Simulation summary

Task: estimate the DFT-LDA result for C11b AlCr₂.
Answer: volume 12 Å³/atom

Task: estimate the r²SCAN+D3(BJ) result for C₂₂H₁₂S₂ (P2₁, No. 4) (at a pressure of 4 GPa).
Answer: volume 9 Å³/atom
Experiment gives C22H12S2 (P21) at ambient pressure a volume of 10.66 Å³/atom (293 K, diffraction).

Q: What does rVV10 give for C₄H₁₂P₁₀S₈ (P1̄, No. 2) (at a pressure of 1 GPa)?
A: The volume is 16 Å³/atom.

Q: What does DFT (r2SCAN) give for ZnS (P63mc) (-1.2% uniaxial strain along [11-20])?
A: The volume is 19 Å³/atom.
As measured, unstrained ZnS (10-layer polytype, P63mc) has a volume of 19.76 Å³/atom (diffraction).